With optB88-vdW, we obtain for NiSe2 in R-3m an average volume per atom of 20.5 Å^3/atom. Measurements on NiSe2 (Pa-3) find a volume of 17.65 Å³/atom (diffraction).
With r²SCAN, we obtain for V3B4 in Immm (pressure: 2 GPa) an average volume per atom of 8.4 Å^3/atom. Measurements on V3B4 (Immm) at ambient pressure find a volume of 8.62 Å³/atom (295 K, diffraction).
With r²SCAN, we obtain for Cu2SnSeS2 in Cc an average volume per atom of 21.0 Å^3/atom.
Calculations on WNb2S6 in P-6m2 with GFN1-xTB (tight binding) (remark: doubtful: it relaxed to a cell whose proportions differ from the given one's by over 8%) yield an average volume per atom of 16.7 Å^3/atom.